Computed values

| Formula | Symmetry | System | Functional | Remark | Result | experimental value |
|---|---|---|---|---|---|---|
| delafossite CuAlO2 | R-3m | - | HSEsol | - | calculated band gap 3.59 eV | - |
| elpasolite Cs2AgInCl6 | - | - | optB86b-vdW | - | a-axis lattice constant 10.460 angstrom | a = 10.47 Å (cubic double perovskite (elpasolite), 300 K, powder XRD) |
| orthorhombic Cs2SO4 | Pnma | - | PET-OMat (a learned potential that was trained on PBE), at its own relaxed structure and not DFT's | - | volume 21.3 Å³/atom | volume 20.00 Å³/atom (diffraction) |
| Pd2HfIn | Fm-3m | - | r²SCAN+rVV10 | - | a-axis lattice constant 6.519 angstrom | a = 6.53 Å (polycrystal, powder XRD) |
| β-FeSe | P4/nmm | - | vdW-DF2 | - | calculated band gap 0.00 eV | - |
| chalcopyrite ZnGeP2 | I-42d | - | r²SCAN+rVV10 | without LO-TO splitting | ω_max(Γ) 398 cm⁻¹ | highest zone-centre phonon 399 cm⁻¹ (optical phonon spectroscopy) |
| orthorhombic GeS | Pnma | r2SCAN+rVV10 optimized structure | PBEsol | on the structure from r²SCAN+rVV10, of the electrons alone, at long wavelengths | RI 3.52; birefringence 0.102 | refractive index 3.267 (at 589 nm) |
| hexagonal Hf5Sn3 | P6_3/mcm | - | vdW-DF2 | - | formation enthalpy -0.11 eV per atom | - |
| CsCl-type CsI | - | - | HSEsol | - | ε_∞ 3.22 | electronic permittivity 3.02 |
| wolframite InTaO4 | - | - | vdW-DF3-opt2 | - | orientation-averaged shear modulus G 70.5 GPa; isotropic Young's modulus 187 GPa; ν (polycrystalline) 0.324; elastic stiffness constant C11 250 GPa; elastic stiffness constant C12 148 GPa; elastic stiffness constant C13 145 GPa | - |
| chalcopyrite CdGeAs2 | - | - | r2SCAN | - | cohesive energy per atom 2.82 eV per atom | - |
| NiNb2O6 | Pbcn | - | r2SCAN | - | formation enthalpy -2.56 eV per atom | - |
| rock-salt ScN | - | - | PET-MAD (a learned potential that was trained on r²SCAN), at its own relaxed structure and not DFT's | - | volume 11.2 Å³/atom | volume 11.39 Å³/atom (diffraction) |
| full-Heusler Ru2VGe | - | - | revPBE | - | a-axis lattice constant 6.051 angstrom | - |
| tetragonal Mn3Ta2O8 | I4_1/a | - | vdW-DF-cx | - | volume 11.8 Å³/atom | volume 11.81 Å³/atom (100 K, diffraction) |
| wolframite-type MgWO4 | - | - | HSE06+D3 | - | ε_∞ 3.92 | - |